Computed values

Compound	Symmetry	System	Theory	Remark	Result	expt.
tetragonal Nb$_{2}$MoRu$_{4}$Ag	P4/mmm	-3% (001) biaxial strain	rMS-RPBEl	-	volume 15 Å³ per atom	-
Li2InGaSe4	I-42m	-	LDA	-	computed band gap 0.6 eV	-
NbMo	Cmmm	-	TPSS	doubtful: it includes the strain energy of another functional's geometry	formation energy -0.1 eV per atom	-
tetragonal TiRhCu$_{2}$	I4/mmm	-	GGA-PBEsol	-	formation energy -0.4 eV per atom	-
triclinic C$_{2}$H$_{2}$BClF$_{3}$N	P$\bar{1}$	pressure: 1.5 GPa	r²SCAN+D3(BJ)	without LO-TO splitting	highest zone-center phonon frequency 3166 cm⁻¹	-
Ca2Cu6P5	I4/mmm	-0.8% biaxial strain in the (001) plane	LDA	-	computed band gap 0.0 eV	unstrained Ca2Cu6P5 (I4/mmm): band gap = 0 eV (a metal, no gap)
Hg4CdS3Se2	R3m	-	vdW-DF	-	density of states within about 0.2 eV of the Fermi level 0.384 states/eV per atom	-
tetragonal Ti$_{2}$CrAg	P4/mmm	in the Zr$_{2}$CrAg lattice	r²SCAN	-	density of states within about 0.2 eV of the Fermi level 0.974 states/eV per atom; elastic constant C11 119.1 GPa; elastic constant C12 24.32 GPa; elastic constant C13 22.77 GPa; elastic constant C33 31.88 GPa; elastic constant C44 -3.27 GPa	-
PbZnS2O8	P-3	on the lattice of BaZnS2O8	TASK	-	computed band gap 6.3 eV	-
CO$_{2}$ phase III	-	pressure: 2 GPa	PET-OMat-S+D3(BJ) (machine-learned potential)	-	volume 13 Å³ per atom	CO2 (Pa-3) at ambient pressure: volume = 14.82 Å³/atom (150 K, diffraction)
tetragonal PdPt$_{4}$Ni$_{3}$	I4/mmm	+1% (110) biaxial strain	HSE	-	net magnetic moment 0.6 μB per atom	-
Ag9Li	Pmmm	-	r²SCAN	-	density of states within about 0.2 eV of the Fermi level 0.258 states/eV per atom	-